Computed values

Task: estimate the mBJ result for B1 LiH (biaxial ε∥ = +2%, (001) plane).
Answer: computed band-gap energy 4.57 eV

Task: estimate the HSE06 hybrid DFT result for SnGeSb2Te5 (R3m) (biaxial ε∥ = -3.6%, (0001) plane).
Answer: computed band-gap energy 0.00 eV

Task: estimate the rigid-ion Morse (force field) result for tetragonal perovskite BaTiO3 (under an applied pressure of 2 GPa) (remark: doubtful).
Answer: lowest Γ-point phonon frequency excluding acoustic modes (imaginary reported as negative) 195.2 cm-1

Task: estimate the GGA-PBEsol result for Pd3Ni4Ge4Si (I4mm) (biaxial ε∥ = -1%, (001) plane).
Answer: volume per atom 13.4 Å3/atom

Experiment gives ScN (Fm-3m) a volume of 11.39 Å³/atom (diffraction).
Task: estimate the MACE-MPA-0 (machine-learned potential) result for zinc-blende ScN (F-43m).
Answer: volume per atom 14.7 Å3/atom

Measurements on Se (P21/c) find a volume of 29.81 Å³/atom (299 K, diffraction).
Task: estimate the r²SCAN+D3(BJ) result for Se (P3221).
Answer: volume per atom 28.5 Å3/atom

Task: estimate the GFN1-xTB (tight binding) result for ordered Si0.625Ge0.375 (P-43m).
Answer: volume per atom 22.8 Å3/atom

In experiments on CdSiO3 (P21/c) at ambient pressure, the volume is 12.62 Å³/atom (293 K, diffraction).
Q: What does GGA-PBE give for CdSiO3 (C2/m) (under an applied pressure of 6 GPa)?
A: The volume per atom is 10.6 Å3/atom.

Task: estimate the GGA-PBEsol result for CuInSn2 (P-3m1).
Answer: volume per atom 23.1 Å3/atom

Task: estimate the DFT-LDA result for Sc2Ge2S5 (P-3m1).
Answer: formation enthalpy -1.27 eV atom⁻¹

Task: estimate the MACE-MPA-0 (machine-learned potential) result for Hf3Cr3C4 (hafnium chromium carbide) (P3m1).
Answer: lowest Γ-point phonon frequency excluding acoustic modes (imaginary reported as negative) -59.52 cm-1

When Ga2O3 (R-3c) is measured, the band gap is 5.1 eV (α, corundum).
Q: What does RPBE give for corundum-type Ga2O3?
A: The computed band-gap energy is 2.83 eV.